crystal	space group	system	theory	remark	result	lab value
MgZn2SSe2	No. 119	tellurium-for-selenium substitution (Te(Se)), 1 out of 10	HSE	-	calculated largest eigenvalue gap in the neighborhood of the Fermi level 2.847 eV; calculated occupied-unoccupied gap 2.847 eV	-
SrCuBiSe3	No. 2	neutral selenium vacancy (V(Se)) (5-fold site), 36-site supercell	HSE	-	calculated largest eigenvalue gap in the neighborhood of the Fermi level 1.440 eV; calculated occupied-unoccupied gap 1.440 eV	-
Re2S3Te	P-1	I substituting for S (site 2 of 3), 1 in 18	r2SCAN+D3(BJ)	-	calculated largest eigenvalue gap in the neighborhood of the Fermi level 0.577 eV; calculated occupied-unoccupied gap 0.320 eV	-
MnAt2	No. 12	neutral manganese self-interstitial (Mn(i)), 36-site supercell	B3PW91	-	calculated largest eigenvalue gap in the neighborhood of the Fermi level 1.438 eV; total spin moment m_s of the cell 5 μ_B; largest local magnetic moment (spin contribution) 4.524 μ_B	-
ZrRuIrAl	No. 216	-	revM11	-	calculated largest eigenvalue gap in the neighborhood of the Fermi level 4.858 eV; calculated occupied-unoccupied gap 4.858 eV	-
scheelite-type BaMoO4	No. 88	cerium-for-barium substitution (Ce(Ba)), 1 out of 4	r²SCAN	-	calculated largest eigenvalue gap in the neighborhood of the Fermi level 3.734 eV; calculated occupied-unoccupied gap 0.000 eV	undoped BaMoO4 (scheelite, I41/a): optical gap 4.47 eV (powder, ball-milled 30 min at 850 rpm, crystallite size 27 nm, UV-Vis absorption)
CsPO3	Pnma	-	SCAN+rVV10	-	calculated largest eigenvalue gap in the neighborhood of the Fermi level 5.406 eV; calculated occupied-unoccupied gap 5.406 eV	-
ordered In0.4Al0.6Sb	No. 8	mercury-for-indium substitution (Hg(In)), 1 out of 6	r²SCAN	-	calculated largest eigenvalue gap in the neighborhood of the Fermi level 0.830 eV; calculated occupied-unoccupied gap 0.000 eV	-
Na2BeGeSe4	I-4	Al substituting for Ge, 1 in 4	GGA-PBEsol	-	calculated largest eigenvalue gap in the neighborhood of the Fermi level 1.769 eV; calculated occupied-unoccupied gap 0.000 eV	-
Zn4S3Te	Cm	-	B3PW91	-	calculated largest eigenvalue gap in the neighborhood of the Fermi level 2.178 eV; calculated occupied-unoccupied gap 2.178 eV	-
Ca2SnO4	Pbam	Na substituting for Sn, 1 in 4	HSE	-	calculated largest eigenvalue gap in the neighborhood of the Fermi level 2.667 eV; calculated occupied-unoccupied gap 0.365 eV; total spin moment m_s of the cell 3 μ_B; largest local magnetic moment (spin contribution) 0.801 μ_B	undoped Ca2SnO4 (Pbam): band gap 5.05 eV
TaNbO5	C2	N substituting for O (site 2 of 6), 10% N	GW (G0W0 from r2SCAN)	-	calculated largest eigenvalue gap in the neighborhood of the Fermi level 1.681 eV; calculated occupied-unoccupied gap 1.139 eV	-
ordered Cs0.75K0.25Cl	No. 65	-	HSE	-	calculated largest eigenvalue gap in the neighborhood of the Fermi level 6.080 eV; calculated occupied-unoccupied gap 6.080 eV	-
hexagonal delafossite ScCuO2	-	-	HISS	-	calculated largest eigenvalue gap in the neighborhood of the Fermi level 4.323 eV; calculated occupied-unoccupied gap 4.323 eV	ScCuO2 (phase not stated): optical gap 3.3 eV
wurtzite-derived Mg2PN3	-	-	B3LYP	-	calculated largest eigenvalue gap in the neighborhood of the Fermi level 5.618 eV; calculated occupied-unoccupied gap 5.618 eV	band gap 5.0 eV (powder, diffuse reflectance)
TiHf2NbO8	Cmmm	-	HSE	-	calculated largest eigenvalue gap in the neighborhood of the Fermi level 2.069 eV; calculated occupied-unoccupied gap 1.851 eV; largest local magnetic moment (spin contribution) 0.752 μ_B	-
HfGeO4	P-421m	Sb substituting for Ge, 1 in 4	HSE	-	calculated largest eigenvalue gap in the neighborhood of the Fermi level 2.969 eV; calculated occupied-unoccupied gap 0.000 eV	-
MgHgZnSe3	No. 156	indium-for-mercury substitution (In(Hg)), 1 out of 4	r²SCAN	-	calculated largest eigenvalue gap in the neighborhood of the Fermi level 0.846 eV; calculated occupied-unoccupied gap 0.000 eV	-
double perovskite Sr2AlNbO6	-	phosphorus-for-oxygen substitution (P(O)), 1 out of 24	GGA-PBEsol	-	calculated largest eigenvalue gap in the neighborhood of the Fermi level 1.618 eV; calculated occupied-unoccupied gap 0.000 eV	-
K2TiWN4	I-4	neutral Ti-on-K antisite (site 1 of 2), 40-atom cell	DD-r2SCANH	doubtful	calculated largest eigenvalue gap in the neighborhood of the Fermi level 1.805 eV	-
Ba2LaNbO6	No. 12	zinc-for-niobium substitution (Zn(Nb)), 1 out of 4	GGA-PBEsol	doubtful	calculated largest eigenvalue gap in the neighborhood of the Fermi level 2.807 eV	-
AlPS3Se	No. 1	chlorine-for-sulfur substitution (Cl(S)) (site 2 of 3), 1 out of 18	HSE	-	calculated largest eigenvalue gap in the neighborhood of the Fermi level 1.448 eV; calculated occupied-unoccupied gap 1.448 eV; total spin moment m_s of the cell 1 μ_B; largest local magnetic moment (spin contribution) 0.256 μ_B	-
monazite-type CaSO4	No. 14	-	r2SCAN+rVV10	-	calculated largest eigenvalue gap in the neighborhood of the Fermi level 7.074 eV; calculated occupied-unoccupied gap 7.074 eV	-
SrBi2O4	No. 12	-	HSE	-	calculated largest eigenvalue gap in the neighborhood of the Fermi level 3.721 eV; calculated occupied-unoccupied gap 3.721 eV	-
monoclinic InVO4	No. 12	tellurium-for-indium substitution (Te(In)) (site 1 of 2), Te doping level: 12.5%	r²SCAN	-	calculated largest eigenvalue gap in the neighborhood of the Fermi level 2.017 eV; calculated occupied-unoccupied gap 0.774 eV	-
RbGeSbBr6	No. 149	neutral rubidium self-interstitial (Rb(i)), 27-site supercell	MS1	doubtful: the cell's symmetry or starting geometry may have kept it from a lower structure	calculated largest eigenvalue gap in the neighborhood of the Fermi level 1.875 eV; calculated occupied-unoccupied gap 0.631 eV	-
Pb7Se4Te3	No. 8	-	HSE	-	calculated largest eigenvalue gap in the neighborhood of the Fermi level 0.888 eV; calculated occupied-unoccupied gap 0.888 eV	-
ordered Na2AgP0.5Sb0.5	No. 38	silicon-for-antimony substitution (Si(Sb)), 1 out of 4	B1WC	-	calculated largest eigenvalue gap in the neighborhood of the Fermi level 0.274 eV; calculated occupied-unoccupied gap 0.000 eV; total spin moment m_s of the cell 0.988 μ_B; largest local magnetic moment (spin contribution) 0.168 μ_B	-
SiO2	No. 5	vanadium-for-silicon substitution (site 4 of 4), V doping level: 5%	GGA-PBEsol	-	calculated largest eigenvalue gap in the neighborhood of the Fermi level 3.318 eV; calculated occupied-unoccupied gap 0.219 eV	undoped SiO2 (phase not stated): band gap 9.0 eV (300 K)
MnAlF5	No. 63	-	r2SCANh	-	calculated largest eigenvalue gap in the neighborhood of the Fermi level 5.118 eV; calculated occupied-unoccupied gap 5.118 eV; largest local magnetic moment (spin contribution) 4.393 μ_B	MnAlF5 (phase not stated): ordered moment 4.05 μB (for Mn, 1.2 K)
CuInTe2	No. 122	antimony-for-indium substitution (Sb(In)), 1 out of 8	HISS	-	calculated largest eigenvalue gap in the neighborhood of the Fermi level 0.689 eV; calculated occupied-unoccupied gap 0.689 eV	undoped CuInTe2 (I-42d): band gap 1.06 eV
Mg3SnSe4	I-42m	-	r²SCAN	-	calculated largest eigenvalue gap in the neighborhood of the Fermi level 1.322 eV; calculated occupied-unoccupied gap 1.322 eV	-